A sheet of Ge2SSe in P21/m (1 layer) was studied in DFT (LDA), where its ionization energy equals 4.95 eV. As measured, Ge2SSe (alloy, Pnma) has an ionisation energy of 5.6 eV (XPS).
Within DFT-PBEsol, a substitutional germanium impurity at the aluminum site (next to 1 Cu and 6 Pt) in Pt3CuAl4 in R3 (1 in 16) is found to have a density of states N(E) averaged over approximately E_F ± 0.4 eV of 0.244 states/eV per atom.
Within PET-MAD-S 1.6 (machine-learned potential), ordered AlP0.5Sb0.5 in P-4m2 is found to have an atomic volume of 24.7 Å³/atom.
Within DFT-PBE, Ni5Ag2(100) in C2/m (15.3 Å film) is found to have a surface energy γ of 1.57 J/m2.